Calculated properties

Q: What does LDA give for orthorhombic Hf3VO8 (space group Pmm2, No. 25)?
A: The volumetric mass density is 9.743 g/cm³, the average nearest-neighbor distance ⟨dNN⟩ is 1.982 Å, the lattice constant a is 3.460 Å, the b is 6.977 Å, the c-axis lattice parameter is 5.044 Å and the average distance from the V site to its 4 nearest neighbors is 1.929 Å.

Q: What does PBEsol give for monoclinic Ga4SeS3 (space group Pm, No. 6)?
A: The volumetric mass density is 4.139 g/cm³, the average nearest-neighbor distance ⟨dNN⟩ is 2.338 Å, the lattice constant a is 5.307 Å, the b is 3.675 Å, the c-axis lattice parameter is 9.342 Å and the angle β between the conventional lattice vectors a and c is 90.77 deg.

When Cr (Im-3m) is measured, the density is 7.15 g/cm³ (bcc, 293 K) and a = 2.88 Å.
Task: estimate the PBEsol result for alpha-chromium.
Answer: volumetric mass density 7.763 g/cm³, average nearest-neighbor distance ⟨dNN⟩ 2.436 Å, lattice constant a 2.812 Å and average distance from the Cr site to its 8 nearest neighbors 2.436 Å

Q: What does PBE+D3(BJ) give for hexagonal SnReS4 (space group P-6m2, No. 187)?
A: The volumetric mass density is 6.106 g/cm³, the average nearest-neighbor distance ⟨dNN⟩ is 2.494 Å, the lattice constant a is 3.415 Å, the c-axis lattice parameter is 11.66 Å and the average distance from the Sn site to its 6 nearest neighbors is 2.566 Å.